| crystal | symmetry | theory | result | measured |
|---|---|---|---|---|
| orthorhombic Cs2AgNiF6 | Cmcm, no. 63 | r2SCAN+U | largest atomic moment 1.66 μB; magnetisation 0.00 T; lead of parallel spins over the best other order -100 meV per magnetic atom | - |
| rhombohedral CoGeO3 | R3c, no. 161 | r2SCAN+U | largest atomic moment 2.56 μB; magnetisation 0.00 T; lead of parallel spins over the best other order -6.6 meV per magnetic atom | CoGeO3 (C2/c): ordered moment = 2.86 μB (single crystal, for Co, 3 K, single-crystal neutron diffraction) |
| UMg2Au2 | I4/mmm | DFT (PBE) | largest atomic moment 2.60 μB; magnetisation 0.00 T; size of the spin polarisation at Fermi level 0.0 %; lead of parallel spins over the best other order -10 meV per magnetic atom | - |
| orthorhombic CrNiB | Cmcm, no. 63 | DFT (r2SCAN) | largest atomic moment 1.71 μB; magnetisation 0.00 T; size of the spin polarisation at Fermi level 0.0 %; lead of parallel spins over the best other order -73 meV per magnetic atom | - |
| monoclinic Y2RhSi2 | C2/m, no. 12 | DFT (r2SCAN) | largest atomic moment 0.17 μB; magnetisation 0.07 T; size of the spin polarisation at Fermi level 29 % | - |
| cubic Cs2TlCuF6 | Fm-3m, no. 225 | DFT (r2SCAN) | largest atomic moment 1.12 μB; magnetisation 0.00 T; lead of parallel spins over the best other order -55.9 meV per magnetic atom | - |
| tetragonal Ca5Ge3H | I4/mcm, no. 140 | DFT (r2SCAN) | largest atomic moment 0.10 μB; magnetisation 0.05 T; size of the spin polarisation at Fermi level 42 %; lead of parallel spins over the best other order 7 meV per magnetic atom | - |
| Mn2TiMoO6 | P1 | r2SCAN+U | largest atomic moment 4.15 μB; magnetisation 0.00 T; lead of parallel spins over the best other order -42.3 meV per magnetic atom | - |
| monoclinic Fe2UO6 | P21, no. 4 | DFT (r2SCAN) | largest atomic moment 3.80 μB; magnetisation 0.00 T; lead of parallel spins over the best other order -200 meV per magnetic atom | - |
| Sr2OsO5 | C2/m | DFT (r2SCAN) | largest atomic moment 0.76 μB; magnetisation 0.00 T; lead of parallel spins over the best other order -98 meV per magnetic atom | - |
| rhombohedral CoMnSe3 | R3c, no. 161 | DFT (r2SCAN) | largest atomic moment 3.67 μB; magnetisation 0.50 T; size of the spin polarisation at Fermi level 91 %; lead of parallel spins over the best other order 65 meV per magnetic atom | - |
| orthorhombic Mn2NbSbO8 | Imm2, no. 44 | DFT (PBE) | largest atomic moment 3.17 μB; magnetisation 0.00 T; lead of parallel spins over the best other order -5 meV per magnetic atom | - |
| MnSO4·H2O | C2/c | r2SCAN+U+rVV10 | largest atomic moment 4.25 μB; magnetisation 0.00 T; lead of parallel spins over the best other order -7 meV per magnetic atom | - |
| monoclinic K3CoMnS3 | Pm, no. 6 | DFT (r2SCAN) | largest atomic moment 3.96 μB; magnetisation 0.16 T; size of the spin polarisation at Fermi level 20 %; lead of parallel spins over the best other order -46 meV per magnetic atom | - |
| tetragonal YMn2B2 | I4/mmm, no. 139 | DFT (PBE) | largest atomic moment 1.43 μB; magnetisation 0.00 T; size of the spin polarisation at Fermi level 0.0 %; lead of parallel spins over the best other order -12 meV per magnetic atom | - |
| tetragonal HfFe2Si2 | I4/mmm, no. 139 | DFT (r2SCAN) | largest atomic moment 2.51 μB; magnetisation 0.00 T; size of the spin polarisation at Fermi level 0.0 %; lead of parallel spins over the best other order -18 meV per magnetic atom | - |